{"formula": "Hf4 N1", "sg": "Pm-3m", "case": "-1.5% uniaxial strain along [001]", "xc": "revTPSS", "DOS within ~0.2 eV of EF [states/eV per atom]": 0.861, "energy relative to the unstrained structure [meV atom⁻¹]": 2.475, "tension-positive uniaxial stress [GPa]": -3.013}
{"formula": "Co1 Ga1 Ge1", "sg": "F-43m", "xc": "PET-OMAD-S (machine-learned potential)", "G_Hill [GPa]": 48.51, "VRH-averaged elastic modulus E [GPa]": 129.8, "elastic tensor component C11 [GPa]": 188.8, "elastic tensor component C12 [GPa]": 105.4, "elastic tensor component C44 [GPa]": 53.65, "Hill-averaged Poisson ratio": 0.338}
{"formula": "orthorhombic SrCuO2", "case": "at 5 GPa", "experiment": "SrCuO2 (Cmcm) at ambient pressure: highest zone-centre phonon 580 cm⁻¹ (single crystal, polarized far-infrared reflectivity fit)", "xc": "GGA-PBEsol", "remark": "without LO-TO splitting", "highest-frequency Γ mode without LO–TO splitting [cm-1]": 593}
{"formula": "Ga1 La1 Se2", "sg": "P21", "xc": "HSE", "theoretical E_gap [eV]": 1.1}
{"formula": "Fe1 Mn4 Ni3", "sg": "Fmm2", "xc": "GGA-PBEsol", "remark": "doubtful", "mean interatomic distance between nickel and its 12 nearest neighbouring atoms [angstrom]": 2.439}
{"formula": "As2 Au1 Ge1", "sg": "C2/m", "case": "at 10 GPa", "xc": "r2SCAN+SOC", "DOS within ~0.2 eV of EF [states/eV per atom]": 0.313, "mean Fermi speed [10⁵ m/s]": 9.504}
{"formula": "In1 Pd3", "sg": "Pm-3m", "xc": "TPSS", "DOS within ~0.2 eV of EF [states/eV per atom]": 0.817, "mean Fermi speed [10⁵ m/s]": 3.508}
{"formula": "B1 Ca1 N3 Sr2", "sg": "P4/mmm", "xc": "GGA-PBEsol", "hole effective mass mh* harmonically averaged over directions [m_e]": 0.621}
{"formula": "Cu1 Mo3", "sg": "Pm-3n", "xc": "MACE-MPA-0 (machine-learned potential)", "G_Hill [GPa]": 97.27, "VRH-averaged elastic modulus E [GPa]": 262.4, "elastic tensor component C11 [GPa]": 467.4, "elastic tensor component C12 [GPa]": 200.7, "elastic tensor component C44 [GPa]": 78.60, "Hill-averaged Poisson ratio": 0.349}
{"formula": "RuGe2Al6", "sg": "P-62m", "xc": "PBEsol+DMFT", "highest long-lived on-site d-electron moment in the paramagnetic (PM) phase [μB]": 0.053, "maximum instantaneous local moment of a d shell [μB]": 1.341, "quasiparticle mass enhancement 1/Z": 1.018}
{"formula": "Al1 Mg3 Pd4", "sg": "I4/mmm", "xc": "PET-OMat-S (machine-learned potential)", "elastic tensor component C44 [GPa]": 62.74, "Hill-averaged Poisson ratio": 0.378, "polycrystalline longitudinal sound velocity [km/s]": 4.529, "transverse sound velocity vt of the polycrystalline aggregate [km/s]": 2.007, "Debye temperature derived from elastic moduli [K]": 269.2}
{"formula": "Mg2 O4 Si1", "sg": "P-3m1", "case": "+3.6% uniaxial strain along [11-20], other dimensions held", "xc": "r²SCAN", "energy relative to the unstrained structure [meV atom⁻¹]": 7.050, "tension-positive uniaxial stress [GPa]": 5.678}
{"formula": "Mn1 O1 Zr3", "sg": "Pm-3m", "xc": "PBEsol+U", "remark": "doubtful", "G_Hill [GPa]": 48.47, "VRH-averaged elastic modulus E [GPa]": 129.8, "elastic tensor component C11 [GPa]": 205.1, "elastic tensor component C12 [GPa]": 98.75, "elastic tensor component C44 [GPa]": 45.58, "Hill-averaged Poisson ratio": 0.339}
{"formula": "Bi2O2S", "sg": "P-3m1", "case": "+2% biaxial strain in the (0001) plane", "xc": "PET-OMat-S (machine-learned potential)", "volume per atom [Å3/atom]": 19}
{"formula": "Ga2NP", "sg": "R3m", "case": "-2% uniaxial strain along [1-100]", "xc": "GGA-PBEsol", "volume per atom [Å3/atom]": 15}
{"formula": "Ba1 Br1 O6 Rb1 Sr1", "sg": "R3m", "xc": "GW (G₀W₀@PBE)", "theoretical smallest direct gap [eV]": 3.230}
{"formula": "Mo1 Nb1 Si4", "sg": "C2/m", "xc": "GGA-PBEsol", "DOS within ~0.2 eV of EF [states/eV per atom]": 0.281, "G_Hill [GPa]": 155.7, "VRH-averaged elastic modulus E [GPa]": 370.7, "Hill-averaged Poisson ratio": 0.191, "polycrystalline longitudinal sound velocity [km/s]": 8.229, "transverse sound velocity vt of the polycrystalline aggregate [km/s]": 5.088}
{"formula": "Be3 Cd1 Te6 Zn2", "sg": "P3m1", "xc": "r2SCAN+D3(BJ)-ATM", "hole effective mass mh* harmonically averaged over directions [m_e]": 0.405}
{"formula": "Al3 As3 In1 Sb1", "sg": "P3m1", "case": "-1.5% biaxial strain in the (10-10) plane", "xc": "HSE", "theoretical smallest direct gap [eV]": 1.115, "energy relative to the unstrained structure [meV atom⁻¹]": 4.966, "direction-averaged in-plane stress σip (positive for tension) [GPa]": -2.083}
{"formula": "RuRh2Ag", "sg": "P3m1", "xc": "MACE-MPA-0 (machine-learned potential)", "volume per atom [Å3/atom]": 15}
{"formula": "Al2 Ni1 Rh1", "sg": "Fm-3m", "xc": "PET-OMat-S (machine-learned potential)", "remark": "without LO-TO splitting", "highest-frequency Γ mode without LO–TO splitting [cm-1]": 323}
{"formula": "Ca1 Cs1 F6 Sc1", "sg": "P-6", "xc": "HSE", "theoretical smallest direct gap [eV]": 8.196, "G_Hill [GPa]": 24.23, "VRH-averaged elastic modulus E [GPa]": 65.25, "elastic tensor component C11 [GPa]": 78.40, "elastic tensor component C12 [GPa]": 53.14, "elastic tensor component C13 [GPa]": 62.19}
{"formula": "Hf2Pd", "sg": "I4/mcm", "xc": "HSE", "remark": "doubtful: it includes the strain energy of another functional's geometry", "formation energy per atom [eV per atom]": -0.5}
{"formula": "GePb5C2", "sg": "R3m", "xc": "r2SCAN+SOC", "theoretical E_gap [eV]": 0.0}